Crystal, Symmetry, System, Functional, Result, measured
CsClF₆, R-3, "(11-20) face, 11.8 Å thin film", HSEsol, computed E_g (direct) 4.391 eV, -
Ca₂AsI, R-3m, "(11-20) face, 6.5 Å thin film", GW (G₀W₀@r²SCAN), computed E_g (direct) 2.350 eV, -
Cd2OS, Cm, "(010) surface, 5.8 Å film", HSE06, computed E_g (direct) 2.293 eV, -
Sb₂S₂Te, R3m, -, HISS, computed E_g (direct) 1.121 eV; hole eff. mass (directional harmonic avg.) 0.793 mₑ, -
InSbTe4, C2/m, "(010) surface, 4.3 Å film", HSE06, computed E_g (direct) 0.814 eV, -
CsNaZnS₂, -, "(001) surface slab, about 8 Å thick, orientation given in the ordered crystal's axes, with selenium in place of the outermost sulfur", HSEsol, computed E_g (direct) 2.851 eV, -
SnSiGe2, Imm2, "(010) surface, 13.6 Å film, hydrogen-capped", HSE06, computed E_g (direct) 0.473 eV, -
Ge8S3Se3Te2, Cm, "sheet, 2 layers", LDA, computed E_g (direct) 0.941 eV, -
NaIn₂I₃, Immm, "(0 0 1) face, 21.5 Å thin film", HSE06, computed E_g (direct) 2.406 eV, -
AuGaSe₂, Pna2₁, "(0 1 0) face, 8.5 Å thin film", HSE06, computed E_g (direct) 2.940 eV, -
ordered Mg₀.₄Cd₀.₆Se₀.₄Te₀.₆, Cm, -, r²SCAN+SOC, computed E_g (direct) 1.471 eV, -
ScAgSe₂, P2₁2₁2₁, "(1 0 0) face, 6.0 Å thin film", r²SCAN+D3(BJ), computed E_g (direct) 1.387 eV, -
KHI₂, I4/mcm, "(1 0 0) face, 11.8 Å thin film", LAK, computed E_g (direct) 4.294 eV, -
MgZn2P2, -, "(11-20) film, about 8 Å thick (on the ordered crystal's own axes), with Be for the outermost Zn", PBEsol, computed E_g (direct) 1.206 eV, -
ordered Mg₀.₂₅Hg₀.₇₅Se₀.₂₅Te₀.₇₅, R3m, -, HISS, computed E_g (direct) 0.420 eV, -
In2ZrSe3, P21/m, -, HSE06, computed E_g (direct) 0.298 eV, -
CdHg₂Te₃, Cc, "(0 1 0) face, 13.8 Å thin film", r2SCAN, computed E_g (direct) 0.798 eV, -
KNaTeBr6, P312, "(11-20) surface, 11.0 Å film", EV93, computed E_g (direct) 1.025 eV, -
B₅P₂AsSb₂, Imm2, "(0 1 0) face, 3.4 Å thin film", HSE06, computed E_g (direct) 1.581 eV, -
AuAsTe, Cm, "(0 1 0) face, 6.0 Å thin film", HSE06, computed E_g (direct) 0.566 eV, -
ordered Mg₀.₄Cd₀.₆S₀.₂Se₀.₈, R3m, "(11-20) face, 8.4 Å thin film", HISS, computed E_g (direct) 3.130 eV, -
CoSBr, C2/m, "sheet, 1 layer", HSE06, computed E_g (direct) 2.456 eV, -
Ti₂Pt₃Se₁₀, C2/m, "free-standing 2D crystal, 2-layer stack", HSE12, computed E_g (direct) 0.971 eV, -
In₃GaNAs₃, Cm, "(0 1 0) face, 10.1 Å thin film", HSE06, computed E_g (direct) 0.980 eV, -
Sc₂Se₂Te, Immm, "(1 0 0) face, 7.8 Å thin film", HSEsol, computed E_g (direct) 1.632 eV, -
HgP₂, Pna2₁, "(1 0 0) face, 14.7 Å thin film", HSE06, computed E_g (direct) 2.124 eV, -
orthorhombic lead dichloride, -, "(1 1 0) face, 5.4 Å thin film", HSE06, computed E_g (direct) 4.767 eV, "PbCl2 (Pnma): band gap = 4.86 eV (probably a direct gap, at an unstated temperature, from optical spectra, on microcrystals embedded in NaCl)"
Sn3S5Se, P31m, -, HISS, computed E_g (direct) 2.727 eV; hole eff. mass (directional harmonic avg.) 3.473 mₑ, -
pseudobrookite Sc₂TiO₅, -, "(0 0 1) face, 10.0 Å thin film", HSE06, computed E_g (direct) 5.463 eV, -
CsCaSbBr₆, P312, "(11-20) face, 11.0 Å thin film", HSE06, computed E_g (direct) 3.592 eV, -
RbSr₂TaO₅, Immm, "(0 1 0) face, 9.4 Å thin film", HSE06, computed E_g (direct) 2.578 eV, -
PbCd₂ZnSe₄, Cm, "(0 1 0) face, 6.4 Å thin film", HSE06, computed E_g (direct) 2.353 eV, -